CoPt2W in #65 / HISS / theoretical band gap: 0.00 eV
Rh2TiGe2 in #69 / TM / theoretical band gap: 0.00 eV
CdGa2O4 in P-42m / HSE06 / theoretical band gap: 3.14 eV; vs experiment: CdGa2O4 (Fd-3m): band gap 3.5 eV (powder, diffuse reflectance)
GaAl3Fe2 in #5, +1% (001) biaxial strain / HLE17 (remark: doubtful: the gap is so narrow that the bands may be crossed or inverted) / theoretical band gap: 0.02 eV
ZrCu4S4 in #121, +1.6% biaxial strain parallel to (110), zero out-of-plane strain / HISS / theoretical band gap: 3.25 eV
CoZr2Si2 in #12, -0.8% uniaxial strain parallel to [010] / r2SCAN+rVV10 / theoretical band gap: 0.00 eV
Cu3Au-type SnPd3, +1.5% biaxial strain parallel to (111), zero out-of-plane strain / HSE06 / theoretical band gap: 0.00 eV
VCo in #123 / PBEsol / theoretical band gap: 0.00 eV
InLuN2 in #141 / HSE06 / theoretical band gap: 2.15 eV
GaZnY in #186, under 12 GPa pressure / HSE12 / theoretical band gap: 0.00 eV
Ag2ZnGeTe4 in I-4 / HSE06 / theoretical band gap: 0.87 eV
LiBO2 in #122 / HSE12s / theoretical band gap: 9.59 eV; vs experiment: LiBO2 (P21/c): optical gap 7.56 eV (vacuum-UV transmission cutoff)
GeTiN2O in #107 / HSE06 / theoretical band gap: 1.79 eV
Zr5RuAl4 in P4/mmm / HSE06 / theoretical band gap: 0.00 eV
Al3Ta2 in #12 / HISS / theoretical band gap: 0.00 eV
chalcopyrite InAgTe2, -1.6% (100) biaxial strain / M11 / theoretical band gap: 5.06 eV; vs experiment: unstrained InAgTe2 (I-42d): band gap 1.04 eV